Simulation summary

* WTe2 (tungsten telluride), two-dimensional structure: HSEsol (remark: doubtful) work function 3.92 eV
* Cd8S2Se5Te (Pm): rev-vdW-DF2 formation energy -0.48 eV/atom
* WSTe (P-6m2): r²SCAN+D3(BJ) formation energy -0.45 eV/atom
* W2MoS6 (tungsten molybdenum sulfide) (P3m1), +3% biaxial strain in the (0001) plane, other dimensions held: r²SCAN+D3(BJ) (remark: without LO-TO splitting) highest zone-center phonon 458 cm-1
* defect chalcopyrite CdGa2S4 (I-4): PET-OMAD-S (machine-learned potential) shear modulus (Hill average) 22.51 GPa, Young's modulus (Hill average) 56.82 GPa, elastic constant C11 59.41 GPa, elastic constant C12 26.12 GPa, elastic constant C13 32.74 GPa, elastic constant C33 56.63 GPa
* MgZn5O6 (magnesium zinc oxide) (R3): MACE-MPA-0+D3(BJ) (machine-learned potential) lowest optical phonon at the zone centre (negative if imaginary) 97.05 cm⁻¹
* Sc3YAlN5 (scandium yttrium aluminum nitride) (R3m): GGA-PBE formation energy -1.62 eV/atom
* SnSSe (P63mc): HSE06@PBE calculated band gap 1.24 eV [observed: SnSSe (alloy, P-3m1): band gap = 1.59 eV (nanostructure, diffuse reflectance)]
* NaBa2LaTi4O12 (P-42m), on the lattice of NaPb2LaTi4O12: PBE0 calculated band gap 3.99 eV
* BaNb2Bi2O11 (R-3m): GGA-PBEsol (remark: doubtful: it includes the strain energy of another functional's geometry) formation energy -1.77 eV/atom
* Pb4SnS4Se (R3m), -1.6% biaxial strain in the (11-20) plane: SevenNet-l3i5 (machine-learned potential) energy relative to the unstrained cell 3.838 meV/atom, mean in-plane stress, positive in tension -1.439 GPa
* Ga8Te3Se3S2 (Cm), +4.5% uniaxial strain along [010], other dimensions held: SevenNet-0+D3(BJ) (machine-learned potential) energy relative to the unstrained cell 9.828 meV/atom, uniaxial stress, positive in tension 2.558 GPa
* PtCoOSe (R3m), +3% uniaxial strain along [11-20], other dimensions held: GGA-PBE mean Fermi velocity 3.055 10⁵ m/s, energy relative to the unstrained cell 6.035 meV/atom, uniaxial stress, positive in tension 4.590 GPa
* MgFeGa4O8 (F-43m), at 9 GPa: GGA-PBEsol largest spin moment on one atom 3.100 μB
* SnGe2SiO8 (P3), at 5 GPa: HSE06@PBE calculated smallest direct gap 5.025 eV
* Ti8C5 (titanium carbide) (R-3m), +3% biaxial strain in the (0001) plane: r²SCAN strain normal to the (0001) plane -1.531 %
* W6PtAl (Pm-3), +0.5% biaxial strain in the (001) plane: EAM (force field) volume 16.8 Å³/atom
* Ge2Sn (P3m1): GFN1-xTB (tight binding) volume 26.9 Å³/atom
* Ti-Mo-Al compound TiMoAl (P3m1): PET-OMat-S (machine-learned potential) volume 16.2 Å³/atom
* bcc Fe: GGA-PBE magnetic moment 2.12 μB/atom [observed: saturation moment per atom = 2.22 μB (bulk)]
* IrPtSi2 (iridium platinum silicide) (Pmn21): SevenNet-l3i5 (machine-learned potential) volume 15.0 Å³/atom
* TaNb2N3 (Amm2), +4.5% uniaxial strain along [010], other dimensions held: MACE-MPA-0 (machine-learned potential) energy relative to the unstrained cell 41.71 meV/atom, uniaxial stress, positive in tension 25.69 GPa
* Cd3HgTe4 (cadmium mercury telluride) (Pm), +3% uniaxial strain along [010], other dimensions held: GGA-PBE uniaxial stress, positive in tension 1.523 GPa
* L12 Pt3Ag, +0.5% biaxial strain in the (110) plane: EAM (force field) (remark: without LO-TO splitting) highest zone-center phonon 189 cm-1
* Al4PAs2Sb (Aem2): GGA-PBE (remark: doubtful: it includes the strain energy of another functional's geometry) energy relative to the Pmm2 order 4.552 meV/atom
* Fe5Si3 (P63/mcm): GGA-PBEsol volume 11.0 Å³/atom [observed: volume = 11.58 Å³/atom (diffraction)]
* tetragonal HfO2, +4.5% biaxial strain in the (001) plane: GGA-PBE electron effective mass 0.75 m_e
* MgZnO2 (magnesium zinc oxide) (P-6m2): GW (G0W0 from PBE) calculated band gap 2.95 eV [observed: Mg0.5Zn0.5O (alloy): band gap = 4.5 eV (film, metastable solid solution)]
* SiGe (Ama2), +1.6% uniaxial strain along [100]: PET-MAD-S 1.6 (machine-learned potential) energy relative to the unstrained cell 2.037 meV/atom, uniaxial stress, positive in tension 1.895 GPa
* La4PO4Cl (C2/m): GGA-PBE formation energy -2.96 eV/atom
* Hf2ZrTi2N5 (hafnium zirconium titanium nitride) (I4/mmm): GGA-PBE lattice constant a 3.152 Å, lattice constant c 22.25 Å, density 9.222 g/cm³, mean distance to the nearest neighbour 2.148 Å
* InGa4Al3Sb8 (indium gallium aluminum antimonide) (R3m), +2.4% biaxial strain in the (10-10) plane, other dimensions held: GGA-PBEsol energy relative to the unstrained cell 11.84 meV/atom, mean in-plane stress, positive in tension 2.597 GPa